Calculated properties

Task: estimate the SCAN result for ZrGeO4 in I41/a.
Answer: bulk elastic modulus 229 GPa
In experiments on ZrGeO4 (I41/a), the bulk modulus is 238 GPa (high-pressure angle-dispersive powder X-ray diffraction).

Q: What does optB88-vdW give for cubic Ag3PO4?
A: The formation energy per atom is -1.18 eV per atom.
Experimentally, Ag3PO4 (P-43n) has a formation enthalpy of -990 kJ/mol (cubic, 298 K).

Task: estimate the r2SCAN result for huntite-type YAl3(BO3)4.
Answer: atomic volume 9.0 A^3/atom
In the lab, it shows a volume of 9.02 Å³/atom (diffraction).

Q: What does r2SCAN give for ZnTe?
A: The lattice parameter a is 6.116 Å.
Measurements on it find a = 6.102 Å (zincblende).

Task: estimate the vdW-DF2 result for orthorhombic CaMgSi in Pnma.
Answer: formation energy per atom -0.44 eV per atom

Q: What does OFR2 give for rock-salt NaI?
A: The G (polycrystalline average) is 10.0 GPa, the E (polycrystalline average) is 25.4 GPa, the ν (polycrystalline) is 0.265, the elastic constant C11 is 38.1 GPa, the elastic constant C12 is 8.0 GPa and the elastic constant C13 is 8.0 GPa.
Experiment gives it a shear modulus of 8.5 GPa (polycrystal, 298 K), a Young's modulus of 22 GPa, a Poisson's ratio of 0.272 (NaCl structure, polycrystal, 298 K, Voigt-Reuss-Hill average of single-crystal constants, from single-crystal elastic constants), a C11 of 30.25 GPa and a C12 of 9 GPa (single crystal).

Q: What does B3LYP give for tetragonal Eu2ZnGe2OS6 in P-421m?
A: The Eu spin moment is 6.89 μB.

Task: estimate the HSEsol result for CrB-type ZrNi.
Answer: ΘD 298 K
In the lab, it shows a Debye temperature of 270 K (CrB type).

Task: estimate the r2SCANh result for beta-Mg2Si.
Answer: lattice parameter a 6.330 Å
In experiments on it, a = 6.39 Å (fluorite, X-ray powder diffraction).

Task: estimate the HSEsol result for Cd2Re2O7 in Fd-3m.
Answer: formation energy per atom -1.40 eV per atom

Q: What does rev-vdW-DF2 give for hexagonal La2O2S?
A: The atomic volume is 19.6 A^3/atom.
Measurements on La2O2S (P-3m1) find a volume of 19.70 Å³/atom (diffraction).

Q: What does PBE give for B1 CrN?
A: The atomic volume is 8.8 A^3/atom.
Experimentally, it has a volume of 8.92 Å³/atom (diffraction).

Q: What does B3LYP give for monoclinic NaAsS2 in P21/c (at the r2SCAN geometry) (remark: it relaxed far from the starting structure)?
A: The calculated electronic band gap is 2.47 eV.
When it is measured, the band gap is 2.23 eV.

Q: What does r2SCAN give for cubic GdIr2 in Fd-3m?
A: The cohesive energy is 6.90 eV per atom.

Task: estimate the r2SCAN-L result for stibnite (Sb2S3).
Answer: atomic volume 26.0 A^3/atom
In the lab, it shows a volume of 24.37 Å³/atom (diffraction).

Task: estimate the revPBE+D3 result for orthorhombic CsSc(SeO3)2 in Pnma.
Answer: atomic volume 17.6 A^3/atom
Experimentally, it has a volume of 17.12 Å³/atom (298 K, diffraction).

Task: estimate the MS2 result for L12 FeNi3 in Pm-3m.
Answer: G (polycrystalline average) 102 GPa, E (polycrystalline average) 265 GPa, ν (polycrystalline) 0.294, elastic constant C11 297 GPa, elastic constant C12 173 GPa and elastic constant C13 173 GPa
Measurements on it find a C11 of 246 GPa (298 K) and a C12 of 148 GPa (298 K).

Q: What does BLYP give for Mo2BC in Cmcm?
A: The atomic volume is 10.8 A^3/atom.

Q: What does PBE give for rock-salt CoO (remark: the same as without the splitting, since it is a metal in PBE)?
A: The highest Γ-point phonon frequency including LO-TO splitting is 353 1/cm.
Measurements on it find a zone-centre LO phonon of 520 cm⁻¹ (rock-salt, neutron scattering).

Task: estimate the BEEF-vdW result for tetragonal CsPb2Br5 in I4/mcm.
Answer: lattice parameter a 8.733 Å and c 15.936 Å
As measured, CsPb2Br5 (I4/mcm) has a = 8.493, c = 15.179 Å (layered tetragonal, single crystal, 300 K, single-crystal XRD).

Q: What does vdW-DF-cx give for cubic Nb3Ir in Pm-3n?
A: The atomic volume is 16.8 A^3/atom.
In the lab, it shows a volume of 16.92 Å³/atom (diffraction).

Q: What does PET-OMat, Reuss's bound at 300 K, on a structure that the potential relaxed and DFT didn't give for cubic HgTe in F-43m?
A: The bulk elastic modulus is 30 GPa.
As measured, it has a bulk modulus of 42.3 GPa (zincblende).

Q: What does r2SCANh give for B1 LiH?
A: The zone-centre transverse optical phonon frequency is 607 1/cm.
In the lab, it shows a zone-centre TO phonon of 584 cm⁻¹ (table mostly at 300 K).

Task: estimate the HSEsol result for wolframite-type MnMoO4 in P2/c (remark: of the electrons alone, at long wavelengths).
Answer: index of refraction 2.36 and refractive index anisotropy (Δn) 0.231
As measured, MnMoO4 (C2/m) has a refractive index of 2.11 (mean index, strongly birefringent).